First-principles data

A-site-ordered perovskite Cu3Mn4ThO12; r²SCAN; bulk modulus: 223 GPa
Ti3Ni3Zn2Ga in Amm2; r²SCAN; bulk modulus: 157 GPa
CePdSn in Pnma; r²SCAN; bulk modulus: 82 GPa
Cr3Si-type Nb3Pt; r²SCAN; bulk modulus: 216 GPa
Y2SiTe in R-3m; r2SCAN+rVV10; bulk modulus: 66 GPa
Nb4CoSi in P4/mcc; r²SCAN; bulk modulus: 200 GPa
Ag4TeSe2 in C2/m; r²SCAN; bulk modulus: 38 GPa
PtVO4 in I41md; r2SCAN+U+rVV10; bulk modulus: 269 GPa
Co13Pd3 in Amm2; r²SCAN; bulk modulus: 206 GPa
NiOsO4 in Cmmm; r2SCAN+U; bulk modulus: 187 GPa
Ca2Hf3O8 in C2/m; r²SCAN; bulk modulus: 126 GPa
CrSi2-type HfSn2; r²SCAN; bulk modulus: 102 GPa
Nb2Ni3Ge in P63/mmc; r²SCAN; bulk modulus: 214 GPa
ScF3 in Pm-3m; r2SCAN+rVV10; bulk modulus: 100 GPa [expt.: bulk modulus 61 GPa (290 K, neutron powder diffraction)]
Co3Al3Si4 in Im-3m; r²SCAN; bulk modulus: 160 GPa
distrontium cerate (Sr2CeO4) in Pbam; r2SCAN+U; bulk modulus: 103 GPa